Computed values

| Compound | Symmetry | Case | Functional | Volume [Å³/atom] | experimental value |
|---|---|---|---|---|---|
| vanadium diphosphide (VP2) | C2/m | uniaxial strain ∥ [001]: -0.8% | PBEsol | 13 | - |
| Ge1 S1 Y1 | P4/nmm | - | PBEsol | 20 | - |
| cobalt distannide (CoSn2) | Fm-3m | - | SevenNet-0 (machine-learned potential) | 20 | CoSn2 (I4/mcm): volume 18.42 Å³/atom (diffraction) |
| As1 O4 Sb1 | I41md | - | PET-OMat-S (machine-learned potential) | 13 | As1 O4 Sb1 (P21/m): volume 14.65 Å³/atom (diffraction) |